First-principles data

Within HSE06@PBE, a 2D form of SnGeSSe (space group Pmc21) (4 layers thick) (remark: doubtful) is found to have an E_vac − E_VBM of 5.12 eV.
A neutral vanadium antisite on the Ta site in VTaC2 (space group P4/mmm) (32-atom cell, chemical potentials of the pure elements) was studied in DFT-PBEsol, where its E_f equals 0.28 eV.
Within PBE0@PBE, HfSiO4 (space group Cmmm) is found to have a theoretical largest energy gap near the Fermi level of 4.486 eV and a theoretical energy separation between the highest filled and lowest empty states of 4.486 eV. As measured, HfSiO4 (amorphous) has a band gap of 6.0 eV.
Within DFT (r2SCAN), Hf4C3N (11-20) (space group R-3m) (thickness t = 4.9 Å) (remark: doubtful: it includes the strain energy of another functional's geometry) is found to have a specific surface energy of 3.88 J/m².
A neutral Ge vacancy defect (site 2 of 4) in Sn3SiGe4 (space group P3m1) (32-atom cell, chemical potentials of the pure elements) was studied in DFT (LDA) (remark: doubtful: it includes the strain energy of another functional's geometry), where its E_f equals 1.88 eV.
NiAs-type SnCu (space group P63/mmc) was studied in DFT-PBE, where its density of states within about 0.2 eV of the Fermi energy equals 0.329 states/eV per atom and its mean Fermi velocity ⟨v_F⟩ equals 11.57 10⁵ m/s.
A neutral Se vacancy defect (site 3 of 4) in Bi3TeSe2 (space group P3m1) (supercell size: 36 atoms) was studied in DFT (LDA), where its theoretical energy separation between the highest filled and lowest empty states equals 0.141 eV.
The (11-20) surface of NbGaC2 (space group P-3m1) (5.3 Å film) was studied in PET-MAD-S 1.6 (machine-learned potential), where its specific surface energy equals 1.88 J/m².
Fe2CoPd (110) (space group P4/mmm) (thickness t = 7.6 Å) was studied in revPBE, where its theoretical bandgap equals 0.00 eV.
Within DFT-PBE, defect chalcopyrite CdAl2Te4 (space group I-4) is found to have a unit cell dimension a of 6.276 Å and a lattice parameter c of 11.93 Å. In experiments on it, a = 6.011, c = 12.21 Å (powder).
Ag (111) (thickness t = 7.0 Å) was studied in r²SCAN+SOC, where its electron work function equals 4.40 eV. In experiments on the (111) surface of Ag (Fm-3m), the work function is 4.6 eV (single crystal, (111) face, UPS secondary electron cutoff).
Within WC, CsKBr2 (11-20) (space group R-3m) (thickness t = 5.0 Å) (remark: doubtful: it includes the strain energy of another functional's geometry) is found to have a specific surface energy of 0.15 J/m².
Li2GeTeO6 (space group R3) was studied in PBEsol+D3(BJ) (remark: doubtful: it includes the strain energy of another functional's geometry), where its E_f equals -1.77 eV atom⁻¹.
Within PBE+D3(BJ), a 2D form of In2PBr (space group Pmn21) (1L) is found to have a cleavage energy of 0.20 J/m².
BiSeI (space group Pnma) was studied in DFT (LDA), where its theoretical largest energy gap near the Fermi level equals 1.414 eV and its theoretical energy separation between the highest filled and lowest empty states equals 1.414 eV. When it is measured, the band gap is 1.31 eV (single crystal, optical measurement).
Cd substituting for Al (next to 9 Al and 2 Ru) in RuCuAl12 (space group Amm2) (1 in 48) was studied in DFT (r2SCAN), where its substitution energy E_sub equals 0.64 eV.
Pb2SnSe3 (11-20) (space group P-3m1) (thickness t = 8.5 Å) was studied in DFT-PBEsol, where its mean nearest-neighbour (NN) spacing equals 2.806 Å, its separation of the film's two opposite outermost atomic planes equals 6.321 Å and its minimum nearest-neighbour distance equals 2.748 Å.
ilmenite-type MgSnO3 (11-20) (space group R-3) (thickness t = 5.2 Å) was studied in r²SCAN+D3(BJ), where its E_vac − E_VBM equals 7.08 eV.
S (space group P4/mmm) was studied in PBE+D3(BJ), where its density of states within about 0.4 eV of the Fermi energy equals 0.498 states/eV per atom.
Within DFT-PBE, Sn incorporated on the Ge sublattice in zinc-blende SiGe (1 in every 16 substituted) is found to have a substitution energy E_sub of 0.42 eV.
Within PBE+D3(BJ), W2Se3S (space group Cm) is found to have a volume of 19.3 Å³/atom.
Within DFT (r2SCAN), NbPS (001) (space group Immm) (thickness t = 12.0 Å) (remark: doubtful: it includes the strain energy of another functional's geometry) is found to have a specific surface energy of 1.34 J/m².
PbSnOF2 (space group Pmmn) was studied in DFT-PBEsol, where its volume equals 17.7 Å³/atom.
Within PW91, the (100) surface of BaCuCoAs2 (space group I-4m2) (8.3 Å film) is found to have a density of states within about 0.2 eV of the Fermi energy of 0.695 states/eV per atom, a spin polarization ratio near the Fermi energy of -13.20 % and a highest spin magnetic moment among all atomic sites of 1.263 Bohr magnetons.
Within DFT-PBEsol, Ca2MnFeSi2 (space group P-4m2) is found to have a density of states within about 0.4 eV of the Fermi energy of 0.702 states/eV per atom, a spin polarization ratio near the Fermi energy of -21.27 % and a highest spin magnetic moment among all atomic sites of 2.067 Bohr magnetons.
Within EAM (force field), the (010) surface of TiMo (space group Cmme) (9.1 Å film) is found to have a specific surface energy of 1.75 J/m².
Within rev-vdW-DF2, a 2D form of Ge2Sb2S5 (space group P-3m1) (1L) is found to have a conduction band minimum below the vacuum level of 5.08 eV.
Within DFT-PBEsol, RuIr (110) (space group P4/mmm) (thickness t = 9.5 Å) is found to have an electron work function of 5.33 eV.
Cl incorporated on the O sublattice in rutile VO2 (1 in every 16 substituted) was studied in DFT (LDA), where its density of states within about 0.4 eV of the Fermi energy equals 0.672 states/eV per atom.
Hf2SnSiO8 (space group P-1) was studied in MACE-MPA-0 (machine-learned potential) (remark: doubtful: the cell and its end members may not have kept one structure), where its ΔH_mix relative to Sn3SiO8 (R-3) and Hf3SiO8 (R-3) equals 6.389 meV/atom.
Within DFT (LDA), Cu2Sb-type MnAlGe (100) (thickness t = 9.6 Å) (remark: doubtful: it includes the strain energy of another functional's geometry) is found to have a specific surface energy of 1.86 J/m².
Within DFT-PBE, a (0001) surface slab of Mg3Sn (thickness ≈ 10 Å, Cd substituted for the outermost Mg) is found to have a theoretical bandgap of 0.00 eV.